Simulation summary

[PBEsol] α-MnTe (remark: not the ground state): density of states within about 0.4 eV of the Fermi level = 0.739 states/eV per atom, spin polarisation near the Fermi level = -13.26 %, largest spin moment on one atom = 3.749 μB; vs measured: ordered moment 4.35 μB (single crystal, for Mn, single-crystal neutron diffraction at 90 K)
[GW (G0W0@PBEsol)] Al2AsP (space group P-4m2): calculated band gap = 1.8 eV
[PBE] In2PAs (space group P3m1), In-site Ge (next to 3 As and 1 P), 1 in 18 (remark: doubtful): substitution energy = 0.8 eV
[r2SCAN] Pb2SnSe3 (space group Immm), (100) surface, 8.5 Å film: ionization energy = 4.6 eV
[r²SCAN+rVV10] cinnabar (HgS) (space group P3_221), Hg-site Tl, 1 in 12 (remark: doubtful): net spin moment of the cell = 0.334 μB, largest spin moment on one atom = 0.060 μB
[PBEsol] AlB2 (space group P6/mmm): lattice constant a = 2.999 Å, lattice constant c = 3.262 Å; vs measured: a = 3, c = 3.24 Å (hexagonal)
[revPBE] spinel ZnGa2O4 (space group Fd-3m) (remark: doubtful: it includes the strain energy of another functional's geometry): formation energy = -1.6 eV/atom
[LDA] (11-20)-oriented Hg4ZnTe5 surface (space group R3m), 6.8 Å film: electron affinity = 4.1 eV
[PBEsol] Al2BAs3 (space group P3m1), (11-20) surface, 5.7 Å film: electron affinity = 4.4 eV
[PBE] SnGe2 (space group P-6m2): lattice constant a = 4.272 Å, lattice constant c = 21.16 Å
[LDA] (11-20)-oriented SrAlSnH surface (space group P3m1), 8.9 Å film (remark: doubtful: it includes the strain energy of another functional's geometry): surface energy = 0.9 J/m2
[r2SCAN] Hf2CN (space group C2/m), neutral C interstitial, 32-atom cell: largest shift of a host atom = 1.332 Å
[r2SCAN] Hf5C3N2 (space group R-3m): lattice constant a = 3.254 Å, lattice constant c = 39.80 Å
[PBE] Al2NP (space group R3m) (remark: doubtful: it includes the strain energy of another functional's geometry): formation energy = -0.7 eV/atom
[r2SCAN] ZnSnAsP (space group Cc): bulk modulus = 68 GPa
[PBE+D3(BJ)] ε-InSe, two-dimensional (2D) nanosheet, 1 layer: electron affinity = 4.4 eV; vs measured: InSe (layered, R3m): electron affinity 4.45 eV (few layers)